| compound | symmetry | system | lab value | theory | bulk modulus B$_{0}$ [GPa] |
|---|---|---|---|---|---|
| zinc blende ZnSe | - | - | bulk modulus 62 GPa (zincblende, ultrasonic) | Stillinger-Weber (force field) | 63 |
| delafossite InAgO$_{2}$ | R$\bar{3}$m, rhombohedral | biaxial ε$_{∥}$ = +1%, (0001) plane | - | DFT-PBEsol | 119 |
| ZrTi$_{3}$N$_{2}$ (zirconium titanium nitride) | Amm2, orthorhombic | - | - | DFT-r2SCAN | 205 |
| VMo$_{3}$N$_{4}$ (vanadium molybdenum nitride) | P$\bar{6}$m2, hexagonal | - | - | DFT-r2SCAN | 365 |
| AlGa$_{2}$P$_{2}$N | Cm, monoclinic | - | - | PET-OMat-S+D3(BJ) (machine-learned potential) | 100 |
| B2 HfRu | Pm-3m | - | - | DFT-PBE | 198 |
| Ge5C3 | P-43m | - | - | GFN1-xTB (tight binding) | 121 |
| AlB2-type ZrB$_{2}$ | - | - | bulk modulus 240.1 GPa (single crystal, 300 K, rectangular parallelepiped resonance) | DFT-PBEsol | 251 |
| zinc blende CdTe | F$\bar{4}$3m, cubic | - | bulk modulus 42.9 GPa | DFT-PBEsol | 42 |
| marcasite-type RuP$_{2}$ | - | - | - | PET-OMAD-S (machine-learned potential) | 182 |
| B2 ScMg | Pm-3m | - | - | DFT-r2SCAN | 52 |
| B20 CoSi | P2$_{1}$3, cubic | at 4.5 gigapascals | CoSi (P213) at ambient pressure: bulk modulus 207 GPa | PET-OMAD-S (machine-learned potential) | 246 |